formula; symmetry; method; average volume per atom [Å3/atom]; lab value
Tl2O; R-3m; r2SCANh; 23.6; volume 22.51 Å³/atom (diffraction)
Ru4CeSb12; Im-3; B3LYP; 24.8; -
CoSc2; I4/mcm; hybrid DFT (HSE06); 20.2; volume 19.04 Å³/atom (diffraction)
zinc-blende gallium monoarsenide; F-43m; SCAN; 22.7; volume 22.59 Å³/atom (diffraction)
TeI4; I41/amd; DFT-LDA; 38.1; -
orthorhombic germanium disulphide; Fdd2; DFT (r2SCAN); 26.8; volume 24.82 Å³/atom (diffraction)
rock-salt nickelous oxide; -; DFT (r2SCAN); 9.0; volume 9.11 Å³/atom (diffraction)
MoCeO4Cl; Pc; optB88-vdW; 15.6; volume 15.71 Å³/atom (297 K, diffraction)
KB3O5 (potassium triborate); P21/c; HSE06+D3; 11.8; -
YbB6; Pm-3m; vdW-DF2; 10.2; -
orthorhombic chromium monoarsenide; -; revPBE; 16.2; volume 15.57 Å³/atom (diffraction)
BaCuSF; P4/nmm; r2SCAN0; 19.0; -
full-Heusler SnZrNi2; -; hybrid DFT (HSE06); 15.3; volume 15.45 Å³/atom (diffraction)
AlB2-type manganese diboride; -; HSE06+D3; 8.0; volume 7.93 Å³/atom (diffraction)
h-lutetium manganite; P63cm; PBE+U; 12.4; volume 11.98 Å³/atom (diffraction)
fluorite CdF2; Fm-3m; optB86b-vdW; 13.2; volume 13.03 Å³/atom (diffraction)